Computed values

| Compound | Space group | Case | experiment | Theory | Result |
|---|---|---|---|---|---|
| aluminum triiodide (AlI3) | P2_1/c | - | volume = 41.17 Å³/atom (diffraction) | optB88-vdW | cell volume per atom 41.1 A^3/atom |
| CsYHgSe3 | Cmcm | - | volume = 30.65 Å³/atom (153 K, diffraction) | revPBE+D3 | cell volume per atom 30.6 A^3/atom |
| niobium iron antimonide (NbFeSb) | F-43m | - | - | LAK | formation energy -0.05 eV atom⁻¹ |
| Mg3Sb2 | P-3m1 | - | formation enthalpy = -68.1 kcal/mol | revPBE+D3 | formation energy -0.36 eV atom⁻¹ |
| hausmannite (trimanganese tetroxide) | - | on the r2SCAN+U structure | ordered moment = 3.25 μB (hausmannite, for Mn, 4.7 K, octahedral B' site) | PBEsol with its own U and V | Mn spin moment 4.07 μ_B |
| manganese sulphate (MnSO4) | Cmcm | - | - | HSEsol | calculated minimum direct band gap 5.96 eV |
| zinc monoarsenide (ZnAs) | Pbca | on the r2SCAN structure | band gap = 0.9 eV (diffuse reflectance) | QSGW | calculated band-gap energy 1.00 eV |
| Ba5Nb4O15 | P-3m1 | - | - | DFT-LDA | formation energy -3.30 eV atom⁻¹ |